First-principles data

SnPt3Te8 [C2/m]
functional: rVV10
volume: 28.1 Å³ per atom

MgZnO2 [P63mc], at 9 GPa
functional: rigid-ion Morse (force field)
volume: 11.2 Å³ per atom

GeS2 [P21/c]
functional: SCAN+rVV10
volume: 23.9 Å³ per atom
experiment: GeS2 (I-42d): volume 22.88 Å³/atom (diffraction)

PbCdSn2Se4 [P2/m]
functional: GGA-PBEsol
volume: 25.9 Å³ per atom

Mg2AsCl [P4/mmm]
functional: MS0
volume: 20.3 Å³ per atom

TiV2C2N [C2]
functional: GGA-PBEsol
remark: doubtful: it relaxed to a cell whose proportions differ from the given one's by over 8%
volume: 9.0 Å³ per atom

In2SbSe [P4/mmm]
functional: HISS
volume: 26.0 Å³ per atom

RbLiMoO4 [I-4]
functional: AM05
volume: 18.8 Å³ per atom

2H-WSe2 [P63/mmc], +1.5% biaxial strain in the (0001) plane
functional: r²SCAN+rVV10
volume: 21.1 Å³ per atom
experiment: unstrained WSe2 (P63/mmc): volume 20.15 Å³/atom (diffraction)

VNiAs [P-62m]
functional: GGA-PBEsol
volume: 12.6 Å³ per atom

CdSnSb2 [I-42d]
functional: PET-MAD-S 1.6+D3(BJ) (machine-learned potential)
volume: 34.3 Å³ per atom

Sn5S4Te [R-3m]
functional: LDA
volume: 24.5 Å³ per atom

CsLiMnTe2 [I-4m2], +1.6% biaxial strain in the (001) plane
functional: SevenNet-0 (machine-learned potential)
remark: not the ground state
volume: 34.4 Å³ per atom

CaMg2N2 [P-3m1], -1.5% uniaxial strain along [0001]
functional: r²SCAN
volume: 13.0 Å³ per atom

InGa3Sb4 [R3m]
functional: PET-OMat-S (machine-learned potential)
volume: 31.7 Å³ per atom

Sc2InAlN4 [P2/m]
functional: rVV10
volume: 11.4 Å³ per atom